{"formula": "Co5In11", "sg": "P2/m", "xc": "r²SCAN", "size of the spin polarisation at Fermi level [%]": 73, "lead of parallel spins over the best other order [meV per magnetic atom]": 14}
{"formula": "NaCa3Bi2N4", "sg": "Pmmm", "xc": "r²SCAN", "volume [Å³/atom]": 23.9}
{"formula": "germanium(IV) oxide", "sg": "C2/m", "case": "temperature: 300", "xc": "Boltzmann equation in PET-MAD, on a structure that the potential relaxed and DFT didn't", "share of the lattice thermal conductivity that is tunnelling between modes at 300 K by the Boltzmann equation in a learned potential [%]": 1.32, "share of the heat-carrying phonons' scattering that is by four-phonon collisions at 300 K by the Boltzmann equation in a learned potential [%]": 2.2, "free path beyond which half of the heat is carried at 300 K by the Boltzmann equation in a learned potential [nm]": 74.5, "lattice thermal conductivity along a at 300 K by the Boltzmann equation in a learned potential [W/(m K)]": 24.63, "lattice thermal conductivity along b at 300 K by the Boltzmann equation in a learned potential [W/(m K)]": 45.90, "lattice thermal conductivity along c at 300 K by the Boltzmann equation in a learned potential [W/(m K)]": 23.24, "experiment": "GeO2 (P42/mnm): thermal conductivity = 52.9 W/(m K) (film, 1100 nm, along c, 300 K, time-domain thermoreflectance)"}
{"formula": "Ba3MgGeN4", "sg": "Pnna", "xc": "r²SCAN", "volume [Å³/atom]": 18.5}
{"formula": "2H-CuScO2", "sg": "P63/mmc", "xc": "HSE06", "theoretical band gap [eV]": 3.67, "experiment": "CuScO2 (phase not stated): optical gap = 3.3 eV"}
{"formula": "zinc-blende ZnS", "case": "temperature: 300", "xc": "Boltzmann equation in r2SCAN", "mean lattice thermal conductivity in r2SCAN at 300 K [W/(m K)]": 35.9, "lattice thermal conductivity in its worst direction at 300 K by the Boltzmann equation in r2SCAN [W/(m K)]": 35.91, "ratio of the best direction's lattice thermal conductivity to the worst's at 300 K by the Boltzmann equation in r2SCAN": 1.00, "mean width of the phonons, as a share of their frequency, at 300 K by the Boltzmann equation in r2SCAN [%]": 1.78, "share of the lattice thermal conductivity that is tunnelling between modes at 300 K by the Boltzmann equation in r2SCAN [%]": 1.08, "experiment": "thermal conductivity = 0.27 W/(cm K) (cubic, 300 K)"}
{"formula": "HfGeC6", "sg": "P63mc", "xc": "r2SCAN, harmonic", "lowest optical phonon at Γ (negative if imaginary) by r2SCAN [cm⁻¹]": 50, "highest phonon at Γ without the LO shift by r2SCAN [cm⁻¹]": 1986, "lowest phonon among the waves that double the cell (negative if imaginary) by r2SCAN [cm⁻¹]": 19, "most imaginary phonon (negative, or 0 if there is none) by r2SCAN [cm⁻¹]": 0, "top of the phonon spectrum by r2SCAN [cm⁻¹]": 1990, "mean phonon frequency by r2SCAN [cm⁻¹]": 494}
{"formula": "KUS3", "sg": "Pnma", "xc": "r2SCAN, with PBEsol+U's ε∞", "static dielectric constant": 23.7}
{"formula": "ZnMnIn4O8", "sg": "F-43m", "xc": "r2SCAN+U", "largest atomic moment [μB]": 4.13, "magnetisation [T]": 0.00, "lead of parallel spins over the best other order [meV per magnetic atom]": -1}
{"formula": "Ga2BiSb2", "sg": "P3m1", "case": "no spin", "xc": "r²SCAN", "density [g/cm³]": 6.48, "cohesive energy [eV/atom]": 2.75, "states at Fermi level [per eV per atom]": 0.163}
{"formula": "CsSbTe2Se2", "sg": "P-1", "xc": "HSE06", "theoretical band gap [eV]": 1.52}
{"formula": "cubic zirconium pyrovanadate", "sg": "Pa-3", "xc": "DD-r2SCANH with spin-orbit coupling", "excess of the least direct gap over the band gap by DD-r2SCANH [eV]": 0.03}
{"formula": "layered LiTiO2", "xc": "r²SCAN", "contrast of the reflectance between polarisations at 633 nm [points]": 38, "mean ε2 of the transitions between bands from 800 to 2500 nm": 3.4, "mean absorption of a small sphere in water from 700 to 1350 nm [μm² per μm³]": 31.2, "mean absorption of a small sphere in water from 400 to 700 nm [μm² per μm³]": 4.6}
{"formula": "GdScN2", "sg": "R-3m", "xc": "r²SCAN", "density [g/cm³]": 7.16, "energy above competing phases [meV/atom]": 81, "cohesive energy [eV/atom]": 6.30}
{"formula": "Pt2InBi", "sg": "P-6m2", "xc": "r2SCAN+rVV10", "volume [Å³/atom]": 21.2}
{"formula": "NaBiSe2", "sg": "Fd-3m", "xc": "r2SCAN+rVV10, at 300 K with vibrations", "volume at 300 K with vibrations by r2SCAN [Å³ per atom]": 26.82}
{"formula": "Cu3Cd2PS6", "sg": "Cc", "case": "temperature: 300", "xc": "Boltzmann equation in PET-MAD, on a structure that the potential relaxed and DFT didn't", "mean width of the phonons, as a share of their frequency, at 300 K by the Boltzmann equation in a learned potential [%]": 10.53}
{"formula": "SrAlSiN3", "sg": "Cc", "xc": "r2SCAN+rVV10", "formation energy [eV/atom]": -1.53}
{"formula": "HgGe2Si20P6H6", "sg": "R-3", "xc": "HSE06", "theoretical least direct gap [eV]": 2.22}
{"formula": "CuSi2N3", "sg": "Cmc21", "xc": "HSE06", "theoretical least direct gap [eV]": 3.82}
{"formula": "Ga3AlAs4", "sg": "I-42m", "xc": "HSEsol", "static dielectric constant": 11.9}
{"formula": "breyite (monocalcium silicate)", "xc": "Boltzmann equation in r2SCAN", "share of the lattice thermal conductivity that is tunnelling between modes at 300 K by the Boltzmann equation in r2SCAN [%]": 16.52, "ratio of the best direction's lattice thermal conductivity to the worst's at 300 K by the Boltzmann equation in r2SCAN": 1.58, "lattice thermal conductivity in r2SCAN at 300 K in the worst direction [W/(m K)]": 2.30, "mean width of the phonons, as a share of their frequency, at 300 K by the Boltzmann equation in r2SCAN [%]": 2.03, "mean lattice thermal conductivity at 300 K by the Boltzmann equation in r2SCAN [W/(m K)]": 2.97, "experiment": "thermal conductivity = 2.5 W/(m K) (wollastonite)"}
{"formula": "Sc4Ir7Ge6", "sg": "Im-3m", "xc": "r²SCAN", "theoretical band gap [eV]": 0.00}
{"formula": "Al4As2S3", "sg": "Pca21", "xc": "HSE06", "theoretical band gap [eV]": 3.31}